[G0W0@r2SCAN] RhAuSn₂ [P3̄m1]: lifetime of electrons at 2 eV by G0W0 = 9.1 fs, inelastic mean free path of electrons at 2 eV by G0W0 = 8.4 nm, inelastic mean free path of electrons at 5 eV by G0W0 = 2.6 nm, lifetime of holes at 2 eV by G0W0 = 7.7 fs, inelastic mean free path of holes at 2 eV by G0W0 = 1.9 nm
[DFT (r2SCAN)] KHf₄Se₈ [R3̄m]: spin polarisation of the current, negative for the minority spin = 0.00 %, lowest plasma frequency of any direction = 0.26 eV, highest plasma frequency of any direction = 2.67 eV, resistivity times mean free path = 43.7 10⁻¹⁶ Ω m², resistivity times mean free path, along the best axis = 29.3 10⁻¹⁶ Ω m², root-mean-square Fermi velocity = 4.13 10⁵ m/s
[DFT (r2SCAN)] Y₅Ir₂O₁₂ [C2/m]: formation energy = -2.87 eV/atom
[DFT (r2SCAN)] Cr₂₃C₆ [Fm3̄m] (remark: the magnetic order is undecided): magnetic moment = 0.06 μB/atom
[AMSET without the carriers' screening of phonons (r2SCAN's bands fitted to HSE06's, with spin-orbit coupling)] LaAsP₄ [P2₁/m]: Seebeck coefficient with 10¹⁹ electrons per cm³ at 900 K by AMSET = -335 μV/K, rate at which polar phonons scatter electrons in the pure crystal at 900 K = 75.9 per ps
[HSEsol] zinc-blende ZnS [F-43m]: theoretical least direct gap = 3.29 eV, density = 4.19 g/cm³, energy above competing phases = -574 meV/atom [experiment: band gap 3.8 eV (sphalerite, p-type), density 4.087 g/cm³ (cubic (-43m), single crystal)]
[r2SCANh] zircon-type LuVO₄ [I4₁/amd]: theoretical band gap = 4.25 eV [experiment: band gap 3.79 eV (normal-incidence reflectance maximum)]
[DFT (r2SCAN)] Fe₇Ge [Fm3̄m]: largest atomic moment = 2.93 μB, magnetisation = 2.26 T, size of the spin polarisation at Fermi level = 42 %, lead of parallel spins over the best other order = 136 meV per magnetic atom
[DFT (r2SCAN)] Ti₄Ni₄Si₇ [I4/mmm]: formation energy = -0.72 eV/atom
[hybrid DFT (HSE06)] AgCdAlTe₃ [C222₁]: theoretical least direct gap = 1.81 eV, theoretical band gap with spin-orbit coupling = 1.57 eV, density = 5.41 g/cm³, energy above competing phases = 6 meV/atom
[DFT (r2SCAN)] AgHg₂BSe₄ [I4̄]: electronic permittivity by r2SCAN = 12.79
[DFT (r2SCAN)] Sr₂In₃ [Fdd2]: volume = 32.0 Å³/atom